Calculations on the (100) surface of MgHg2 (I4/mmm) (9.5 Å slab) with GGA-PBEsol yield a mean nearest-neighbour (NN) spacing of 2.906 angstrom, a film thickness (nucleus to nucleus) of 7.749 angstrom and a shortest interatomic distance of 2.888 angstrom.
Calculations on a sheet of TaMoS4 with MS2 yield an electronic density of states near the Fermi level (within about 0.4 eV) of 0.409 states/eV per atom.
With PBEsol+D3(BJ), we obtain for the (010) surface of Al2GaP2As (Imm2) (11.7 Å slab) an ionization energy of 5.33 eV.
Calculations on neutral antisite As on the Al sublattice (As(Al)) in CuAu-ordered InAlAs2 (P-4m2) (32-atom supercell at +2% (001) epitaxial strain) with HSE06@PBE yield a calculated largest energy gap near the Fermi level of 0.739 eV and a calculated gap between the highest occupied and lowest unoccupied levels of 0.739 eV.
With r²SCAN, we obtain for a neutral missing Ge atom (v(Ge)) (site 3 of 3) in SnSi3CGe3 (R3m) (32 atoms/cell) an electronic density of states near the Fermi level (within about 0.4 eV) of 0.080 states/eV per atom.
Calculations on the (11-20) surface of Sc3AlN4 (R-3m) (4.7 Å slab) with r²SCAN yield a mean nearest-neighbour (NN) spacing of 2.062 angstrom, a film thickness (nucleus to nucleus) of 3.104 angstrom and a shortest interatomic distance of 1.891 angstrom.
Calculations on K2PdBr3Cl (Amm2) with GGA-PBEsol yield a calculated E_g of 1.19 eV.
Calculations on the (11-20) surface of AuPdSn2 (P-3m1) (8.5 Å slab) with GGA-PBEsol (remark: doubtful: it includes the strain energy of another functional's geometry) yield a γ_surf of 0.99 J/m².
Calculations on tetragonal PbTiO3 with HSE yield a calculated E_g of 3.26 eV.
With HSE06@PBE, we obtain for a neutral S vacancy in MgGeSSe (R3m) (28-atom cell) a calculated largest energy gap near the Fermi level of 1.482 eV and a calculated gap between the highest occupied and lowest unoccupied levels of 1.482 eV.
Calculations on WMoO2S2 (P-6m2) with optB88-vdW yield an electronic density of states near the Fermi level (within about 0.4 eV) of 0.135 states/eV per atom.
With GGA-PBEsol, we obtain for a two-dimensional (2D) nanosheet of ZrSn2Se3S3 a hole eff. mass (directional harmonic avg.) of 0.313 mₑ and an alloy formation energy referenced to the corresponding ZrSn2S6 and ZrSn2Se6 sheets of -5.449 meV atom⁻¹.
Calculations on a two-dimensional (2D) nanosheet of 2H-MoTe2 (P63/mmc) (1-layer-thick film) with GLLB-SC yield a calculated E_g (direct) of 1.546 eV. Experimentally, bulk MoTe2 (P63/mmc) has a smallest direct gap of 1.03 eV (room-temperature photoluminescence).
Calculations on the (100) surface of CdHg4S5 (Imm2) (8.3 Å slab) with DFT-LDA (remark: doubtful: it includes the strain energy of another functional's geometry) yield a γ_surf of 0.44 J/m².
Calculations on the (100) surface of Cd2SSe (P4/nmm) (8.0 Å slab) with GGA-PBEsol yield a γ_surf of 0.35 J/m².
Calculations on Pb2ZrTiO6 (P4mm) with GGA-PBEsol yield a lattice parameter a of 3.994 angstrom and a c of 8.411 angstrom.